Computed values

[r2SCAN+D3(BJ)] C14N2H6SeS (P1), at 4.5 GPa: volume = 9.3 Å³ per atom
[r2SCAN+rVV10] CrTa4NbC6 (P2/m): volume = 10.8 Å³ per atom
[DFT-PBEsol] Ni4PtFe2 (Imm2): volume = 11.4 Å³ per atom
[vdW-DF-cx] ZnIr2V (P4/mmm): volume = 13.6 Å³ per atom
[DFT-PBEsol] Ni3Pd3Co4 (P3m1), uniaxially strained by -2% along [11-20]: volume = 11.8 Å³ per atom
[rVV10] C4H6O2S2 (P-1), at 3 GPa: volume = 9.2 Å³ per atom [experimental value: C4H6O2S2 (P-1) at ambient pressure: volume 10.92 Å³/atom (153 K, diffraction)]
[DFT-PBEsol] AuRb2Cs3SbAs (R3m): volume = 39.2 Å³ per atom
[PET-OMat-S (machine-learned potential)] PbCu3 (Pmmn) (remark: doubtful: it relaxed to a cell whose proportions differ from the given one's by over 8%): volume = 16.1 Å³ per atom
[PET-OMat-S (machine-learned potential)] ordered Ta0.5Nb0.5 (P4/nmm): volume = 18.3 Å³ per atom
[PET-OMAD-S (machine-learned potential)] ordered AlP0.25As0.75 (Amm2): volume = 22.3 Å³ per atom
[DFT-HSE06] In2Cu9Ge (P4/mmm), +2% biaxial strain parallel to (110): volume = 14.1 Å³ per atom
[DFT (LDA)] MoSnS2Te2 (P-3m1): volume = 21.7 Å³ per atom
[SevenNet-l3i5 (machine-learned potential)] WUN4 (P4/mmm), +1.5% biaxial strain parallel to (001): volume = 11.2 Å³ per atom
[DFT-r2SCAN] MgCs2Ge (Cmcm): volume = 42.8 Å³ per atom
[DFT-HSE06] CdZn2Sn3S3Se3 (Cm): volume = 27.5 Å³ per atom
[DFT-PBEsol] AlWTiC (P-6m2), uniaxially strained by +1% along [1-100]: volume = 13.3 Å³ per atom
[DFT-r2SCAN] Al2CuO4 spinel, uniaxially strained by +0.5% along [001]: volume = 9.4 Å³ per atom [experimental value: unstrained Al2CuO4 (Fd-3m): volume 9.33 Å³/atom (diffraction)]
[PET-OMat-S (machine-learned potential)] Al3Pt4La2Si (P-4m2): volume = 19.4 Å³ per atom
[DFT-r2SCAN] NbRu2Zn (Fm-3m): volume = 14.5 Å³ per atom
[DFT (LDA)] Cr2Sr2O5 (Pmmm), spin-polarized, FM: volume = 11.8 Å³ per atom
[DFT-r2SCAN] ordered Sn1.5Si1.5N4 (R3): volume = 12.2 Å³ per atom
[DFT-PBEsol] FeMnTi2 (P4/mmm), ordered, space group P4/mmm, 67% unlike pairs: volume = 12.5 Å³ per atom
[r2SCAN+rVV10] C2H3AuClN (P21/m): volume = 13.3 Å³ per atom
[PET-MAD-S 1.6 (machine-learned potential)] BiLa2As (P4/mmm), at 0.5 GPa: volume = 32.5 Å³ per atom
[DFT-r2SCAN] Mo3Hf4 (C2/m): volume = 18.8 Å³ per atom
[rVV10] C2H8BrNOGe (P-1), at 4.5 GPa: volume = 9.2 Å³ per atom
[DFT-HSE06] Sc6TeS4 (C2/m): volume = 19.7 Å³ per atom
[PBEsol+U] KCrS2O8 (P-3): volume = 12.6 Å³ per atom
[DFT-PBEsol] half-Heusler CuMgSb, +1.5% biaxial strain parallel to (001): volume = 19.9 Å³ per atom [experimental value: unstrained CuMgSb (F-43m): volume 19.55 Å³/atom (diffraction)]
[SevenNet-0 (machine-learned potential)] PbGe7SeTe7 (Cm), -4.5% uniaxial strain along [100]: volume = 28.9 Å³ per atom
[PET-MAD-S 1.6 (machine-learned potential)] Zr5TeS3 (Cm): volume = 21.6 Å³ per atom
[PET-OMat-S (machine-learned potential)] NbPt3 (P21/m), -3.6% biaxial strain in the (010) plane: volume = 15.5 Å³ per atom [experimental value: unstrained NbPt3 (P21/m): volume 15.35 Å³/atom (diffraction)]